According to GGA-PBEsol, ordered Al₀.₈Ga₀.₂N [Immm, #71] (remark: without LO-TO splitting) has a top zone-centre optical mode of 770 cm^-1.

At the Stillinger-Weber (force field) level, ordered HgS₀.₅Te₀.₅ [P3m1, #156] (remark: without LO-TO splitting) shows a top zone-centre optical mode of 330 cm^-1.

At the r²SCAN level, K₂ZrWO₆ [Fm3̄m, #225] (remark: without LO-TO splitting) shows a top zone-centre optical mode of 914 cm^-1.

According to PET-OMat-S (machine-learned potential), SrCaRh₂Zn [Imm2, #44] (remark: without LO-TO splitting) has a top zone-centre optical mode of 207 cm^-1.

According to rVV10, rhombohedral Bi₂Te₃ (-1.5% strain applied along the [112̄0] axis) (remark: without LO-TO splitting) has a top zone-centre optical mode of 134 cm^-1. In experiments on unstrained Bi2Te3 (tetradymite, R-3m), the highest zone-centre phonon is 134 cm⁻¹ (Raman spectroscopy).

At the MACE-MPA-0 (machine-learned potential) level, Ga₃NPSb [P3m1, #156] (at 4 gigapascals) (remark: without LO-TO splitting) shows a top zone-centre optical mode of 455 cm^-1.

According to MACE-MPA-0 (machine-learned potential), LaAgAlIn [F-43m] (remark: without LO-TO splitting) has a top zone-centre optical mode of 202 cm^-1.

At the HSE level, BeZnGe₂As₄ [I4̄, #82] (+2.25% [100]/[001] shear strain) (remark: without LO-TO splitting) shows a top zone-centre optical mode of 519 cm^-1.

According to CHGNet 0.3.0+D3(BJ) (machine-learned potential), ZnSe [P3m1, #156] (at the lattice parameters of ZnS) (remark: without LO-TO splitting) has a top zone-centre optical mode of 273 cm^-1. As measured, unstrained ZnSe (zinc blende, F-43m) has a highest zone-centre phonon of 205 cm⁻¹ (powder, 300 K, Raman scattering).

According to PET-MAD-S 1.6 (machine-learned potential), ordered Mo₀.₂₅W₀.₇₅O₃ [Pm, #6] ((001) in-plane biaxial strain of -0.8%) (remark: without LO-TO splitting) has a top zone-centre optical mode of 1037 cm^-1.

At the GGA-PBEsol level, SrLaCuGa [F4̄3m, #216] (remark: without LO-TO splitting) shows a top zone-centre optical mode of 140 cm^-1.

At the GGA-PBEsol level, HfP₂ [P4/nmm, #129] (remark: without LO-TO splitting) shows a top zone-centre optical mode of 322 cm^-1.